Calculated properties

HSE06 run on Ag2CdSiS4 (space group Pmn21) finished: lattice constant a = 7.696 Å, lattice constant b = 7.078 Å, lattice constant c = 6.613 Å, density = 4.467 g/cm³, mean distance to the nearest neighbour = 2.286 Å, shortest distance from Ag to its first shell of neighbours = 2.545 Å [experimental value: a = 7.957 Å (single crystal, 294 K, single-crystal X-ray diffraction, on the paper's own axes)]
PBEsol run on cubic BaF2 finished: lattice constant a = 6.131 Å, density = 5.054 g/cm³, mean distance to the nearest neighbour = 2.655 Å, shortest distance from F to its first shell of neighbours = 2.655 Å, longest distance from F to its first shell of neighbours = 2.655 Å [experimental value: a = 6.2 Å (diffraction), density = 4.89 g/cm³ (fluorite, single crystal)]
r2SCAN run on ordered In0.25Ga0.75P0.75Sb0.25 (space group P3m1) finished: lattice constant a = 4.044 Å, lattice constant c = 13.38 Å, density = 4.722 g/cm³, mean distance to the nearest neighbour = 2.428 Å
r2SCAN+D3(BJ) run on POFCl2 (space group P2_1/c), pressure: 6 GPa finished: lattice constant a = 8.239 Å, lattice constant b = 5.345 Å, lattice constant c = 8.236 Å, density = 2.785 g/cm³, mean distance to the nearest neighbour = 1.671 Å, shortest distance from P to its first shell of neighbours = 1.454 Å
r2SCAN run on MnP-type NiSi, (001) plane strained biaxially by +1.5% finished: lattice constant a = 5.198 Å, lattice constant b = 3.393 Å, lattice constant c = 5.477 Å, density = 5.966 g/cm³, mean distance to the nearest neighbour = 2.274 Å, shortest distance from Si to its first shell of neighbours = 2.274 Å [experimental value: NiSi (Pnma): a = 5.175, b = 3.332, c = 5.609 Å (diffraction, on the paper's own axes); unstrained NiSi (Pnma): density = 5.92 g/cm³]
r2SCAN run on SnCa2Te3 (space group Immm), -1% uniaxial strain parallel to [010] finished: lattice constant a = 4.524 Å, lattice constant b = 6.321 Å, lattice constant c = 13.63 Å, density = 4.956 g/cm³, mean distance to the nearest neighbour = 3.161 Å, shortest distance from Sn to its first shell of neighbours = 3.161 Å
r2SCAN run on InGa5P3As3 (space group P3m1) finished: lattice constant a = 3.964 Å, lattice constant c = 19.72 Å, density = 4.833 g/cm³, mean distance to the nearest neighbour = 2.419 Å
r2SCAN run on anti-CdI2-type Ti2O finished: lattice constant a = 2.957 Å, lattice constant c = 4.820 Å, density = 5.083 g/cm³, mean distance to the nearest neighbour = 2.145 Å [experimental value: a = 2.959, c = 4.845 Å (hexagonal), density = 5 g/cm³ (hexagonal, X-ray density)]
r2SCAN run on 3C-SiC (space group F-43m) finished: lattice constant a = 4.355 Å, density = 3.224 g/cm³, mean distance to the nearest neighbour = 1.886 Å, mean distance from Si to its 4 nearest neighbours = 1.886 Å [experimental value: a = 4.36 Å (3C, 300 K), density = 3.21 g/cm³ (β, cubic, theoretical)]
r2SCAN run on TaN (space group I4_1md) finished: lattice constant a = 2.906 Å, lattice constant c = 10.25 Å, density = 14.96 g/cm³, mean distance to the nearest neighbour = 2.218 Å, shortest distance from Ta to its first shell of neighbours = 2.218 Å, longest distance from Ta to its first shell of neighbours = 2.258 Å [experimental value: TaN (phase not stated): density = 14.1 g/cm³ (X-ray density)]
PBEsol run on PdNi2InSb (space group P3m1) finished: lattice constant a = 4.184 Å, lattice constant c = 5.307 Å, density = 9.503 g/cm³, mean distance to the nearest neighbour = 2.543 Å
r2SCAN run on Ti2HfSiC4 (space group P3m1), (0001) plane strained biaxially by -0.8% finished: lattice constant a = 3.341 Å, lattice constant c = 10.69 Å, density = 5.628 g/cm³, mean distance to the nearest neighbour = 1.983 Å, shortest distance from Si to its first shell of neighbours = 1.852 Å, longest distance from Si to its first shell of neighbours = 1.999 Å
r2SCAN run on Nowotny–Juza ZnLiAs, pressure: 1.5 GPa finished: lattice constant a = 5.859 Å, density = 4.862 g/cm³, mean distance to the nearest neighbour = 2.537 Å, shortest distance from Li to its first shell of neighbours = 2.537 Å, longest distance from Li to its first shell of neighbours = 2.537 Å, change in volume = -2.344 % [experimental value: ZnLiAs (F-43m) at ambient pressure: a = 5.939 Å (powder, X-ray diffraction); ZnLiAs (zincblende, F-43m) at ambient pressure: density = 4.58 g/cm³]
r2SCAN run on Sc2SbBi (space group P6_3/mmc), pressure: 4 GPa finished: lattice constant a = 4.128 Å, lattice constant c = 13.61 Å, density = 6.953 g/cm³, mean distance to the nearest neighbour = 2.908 Å, shortest distance from Bi to its first shell of neighbours = 2.971 Å, longest distance from Bi to its first shell of neighbours = 2.971 Å
r2SCAN run on AlBAs2 (space group R3m) finished: lattice constant a = 3.695 Å, lattice constant c = 18.57 Å, density = 4.257 g/cm³, mean distance to the nearest neighbour = 2.185 Å, shortest distance from As to its first shell of neighbours = 2.077 Å, longest distance from As to its first shell of neighbours = 2.461 Å
PBEsol run on InCuGeS4 (space group I-4) finished: lattice constant a = 5.502 Å, lattice constant c = 10.05 Å, density = 4.139 g/cm³, mean distance to the nearest neighbour = 2.280 Å [experimental value: InCuGeS4 (tetragonal): density = 4.02 g/cm³ (directly measured)]
r2SCAN run on CuInSn (space group P4/nmm) finished: lattice constant a = 4.485 Å, lattice constant c = 6.388 Å, density = 7.678 g/cm³, mean distance to the nearest neighbour = 2.750 Å
HSE06 run on TaScO4 (space group P2_1/c) finished: lattice constant a = 5.701 Å, lattice constant b = 4.771 Å, lattice constant c = 5.670 Å, density = 6.778 g/cm³, mean distance to the nearest neighbour = 1.986 Å, β of the conventional cell = 112.9 °
r2SCAN run on KCdCl2Br (space group P4/mmm) finished: lattice constant a = 5.185 Å, lattice constant c = 5.509 Å, density = 3.390 g/cm³, mean distance to the nearest neighbour = 2.840 Å, mean distance from K to its 12 nearest neighbours = 3.744 Å
PBEsol run on CdCN2 (space group R-3m) finished: lattice constant a = 3.535 Å, lattice constant c = 14.53 Å, density = 4.827 g/cm³, mean distance to the nearest neighbour = 1.517 Å, shortest distance from N to its first shell of neighbours = 1.235 Å, longest distance from N to its first shell of neighbours = 1.235 Å [experimental value: a = 3.532, c = 14.555 Å (diffraction)]
r2SCAN run on layered CoLiO2, +2.4% uniaxial strain parallel to [1-100] finished: lattice constant a = 2.856 Å, lattice constant c = 13.88 Å, density = 5.049 g/cm³, mean distance to the nearest neighbour = 1.957 Å, shortest distance from Co to its first shell of neighbours = 1.917 Å, longest distance from Co to its first shell of neighbours = 1.933 Å [experimental value: unstrained CoLiO2 (R-3m): density = 5010 kg/m³ (298 K); unstrained CoLiO2 (hexagonal, ordered rocksalt, R-3m): a = 2.815, c = 14.05 Å (298 K)]
HSE06 run on Zn2CdSe3 (space group P3m1), pressure: 3 GPa finished: lattice constant a = 4.057 Å, lattice constant c = 10.04 Å, density = 5.568 g/cm³, mean distance to the nearest neighbour = 2.458 Å, shortest distance from Se to its first shell of neighbours = 2.424 Å, longest distance from Se to its first shell of neighbours = 2.602 Å
r2SCAN run on InY2CaN (space group P4/mmm) finished: lattice constant a = 4.828 Å, lattice constant c = 4.845 Å, density = 5.098 g/cm³, mean distance to the nearest neighbour = 2.616 Å
r2SCAN run on In3Sc4N7 (space group R3m) finished: lattice constant a = 3.240 Å, lattice constant c = 55.00 Å, density = 6.199 g/cm³, mean distance to the nearest neighbour = 2.272 Å